Computed values

HSE06 hybrid DFT predicts that the HfPt7 (100) surface (I4/mmm) (9.9-Å-thick slab) (remark: doubtful: it includes the strain energy of another functional's geometry) has a surface energy γ of 2.13 J m-2.
HSE06 hybrid DFT predicts that Sr2HfTe4 (Pbam) has a calculated band gap E_g of 1.04 eV.
r2SCAN meta-GGA gives Ni substituting for Cu in SrCu2O4 (I41/a) (1 in 8) a net spin magnetisation per cell of 1 Bohr magnetons and a maximum local spin moment of 0.758 Bohr magnetons.
MACE-MPA-0 (machine-learned potential) predicts that RbSnCl2I (P-1) has a V/N of 40.1 A^3/atom.
r2SCAN+SOC predicts that a Si substitutional on C (SiC) (next to 2 Ta and 4 Ti) in TaTi4C5 (I4/m) (substitution level 1/15) has a D(E) averaged from about 0.4 eV below to about 0.4 eV above E_F of 0.220 states/eV per atom.
PET-OMat-S (machine-learned potential) predicts that an Au substitutional on Pt (AuPt) in BaTiPt (P4/nmm) (substitution level 1/8) (remark: doubtful: it relaxed to a cell whose proportions differ from the given one's by over 8%) has a ΔE_sub of 1.05 eV.
GGA-PBEsol predicts that the CaLa2Zn (001) surface (Immm) (18.4-Å-thick slab) has a surface energy γ of 1.10 J m-2.
r2SCAN+rVV10 predicts that YRu2Ga2B (P4/mmm) has a D(E) averaged from about 0.4 eV below to about 0.4 eV above E_F of 0.335 states/eV per atom.
GGA-PBEsol gives the (010) surface of NbPtGe (Pnma) (7.9 Å film) a D(E) averaged from about 0.2 eV below to about 0.2 eV above E_F of 0.846 states/eV per atom.
HISS gives the Ni4Zn3Ge (100) surface (I4/mmm) (5.7-Å-thick slab) a D(E) averaged from about 0.2 eV below to about 0.2 eV above E_F of 0.309 states/eV per atom.
HSE06 hybrid DFT gives an Ag substitutional on Mn (AgMn) in HMnNiO3 (Cmc21) (substitution level 1/4) a calculated widest band gap in the vicinity of the Fermi level of 2.042 eV, a calculated energy gap between occupied and unoccupied states of 2.042 eV, a net spin magnetisation per cell of 4 Bohr magnetons and a maximum local spin moment of 3.443 Bohr magnetons.
mBEEF gives MgIn2S2Te2 (C2) an electron effective mass m* of 0.25 m_0.
HSE06 hybrid DFT gives an As substitutional on Sn (AsSn) (site 1 of 4) in Si3GeSn2 (P3m1) (substitution level 1/12) a D(E) averaged from about 0.4 eV below to about 0.4 eV above E_F of 0.159 states/eV per atom.
PET-OMAD-S (machine-learned potential) gives the NbRh (001) surface (P2/m) (18.0-Å-thick slab) a surface energy γ of 2.13 J m-2.
HSE06 hybrid DFT predicts that the In2Al3P2As3 (100) surface (Imm2) (8.1-Å-thick slab) has an E_vac − E_CBM of 3.86 eV.
GGA-PBEsol gives TiAl3N4 (I4/mmm) a D(E) averaged from about 0.4 eV below to about 0.4 eV above E_F of 0.266 states/eV per atom.
HSE06 hybrid DFT gives the MgLa2Y (100) surface (C2/m) (13.1-Å-thick slab) a calculated band gap E_g of 0.00 eV.
HSE06 hybrid DFT predicts that Ba2MgS2I2 (I4/mmm) has a calculated band gap E_g of 3.26 eV.
DFT-LDA gives Cu2SiSSe2 (Cmc21) (remark: doubtful: it includes the strain energy of another functional's geometry) a formation energy from the elements of -0.28 eV atom⁻¹.
HSE06 hybrid DFT predicts that a neutral Th antisite on the K site (ThK) (site 2 of 2) in K2ThSnSe4 (P2/m) (relative to the pure elements, supercell of 32 atoms) (remark: doubtful: it includes the strain energy of another functional's geometry) has a formation energy E_f of 2.52 eV.
GGA-PBEsol gives an O substitutional on N (ON) (site 3 of 3) in Ga2NAs (Pm) (substitution level 1/6) a D(E) averaged from about 0.4 eV below to about 0.4 eV above E_F of 0.142 states/eV per atom.
SevenNet-0 (machine-learned potential) gives ZrAuCu4 (F-43m) a V/N of 14.3 A^3/atom.
GGA-PBEsol predicts that the K2MgGeS4 (100) surface (I-42m) (3.8-Å-thick slab) has an ionisation energy of 5.92 eV.
GGA-PBEsol gives the Pt3SSe3Te2 (010) surface (Cm) (5.8-Å-thick slab) a D(E) averaged from about 0.2 eV below to about 0.2 eV above E_F of 0.387 states/eV per atom.
r2SCAN meta-GGA predicts that the Ca2Mg3Y (110) surface (P4/mmm) (8.1-Å-thick slab) has a D(E) averaged from about 0.2 eV below to about 0.2 eV above E_F of 1.110 states/eV per atom.
PBEsol+D3(BJ) gives the CdZn2S3 (010) surface (Cc) (5.9-Å-thick slab) (remark: doubtful: it includes the strain energy of another functional's geometry) a surface energy γ of 0.85 J m-2.
rVV10 gives LaSc2Rh9 (C2/m) (remark: doubtful: it includes the strain energy of another functional's geometry) a formation energy from the elements of -0.47 eV atom⁻¹.
WC predicts that the RbSbTe2 (11-20) surface (R3m) (8.9-Å-thick slab) has an E_vac − E_CBM of 2.82 eV.
HSE06 hybrid DFT predicts that the La2CuSi2 (010) surface (C2/m) (4.2-Å-thick slab) (remark: doubtful: it includes the strain energy of another functional's geometry) has a surface energy γ of 1.14 J m-2.
GGA-PBEsol predicts that Ga2AlAsSe3 (Cm) has a lowest zone-center optical phonon frequency (negative if imaginary) of 40.63 cm-1.
GGA-PBEsol predicts that a Se substitutional on S (SeS) (site 1 of 3) in wurtz-stannite Ag2CdSiS4 (substitution level 1/16) has a calculated widest band gap in the vicinity of the Fermi level of 0.935 eV and a calculated energy gap between occupied and unoccupied states of 0.935 eV. In experiments on undoped Ag2CdSiS4 (Pmn21), the band gap is 2.56 eV (powder, diffuse reflectance).
r2SCAN meta-GGA gives a neutral Si antisite on the Ge site (SiGe) (next to 1 Si and 3 Sn) in SnGe4Si9 (R3m) (relative to the pure elements, supercell of 42 atoms) a formation energy E_f of 0.03 eV.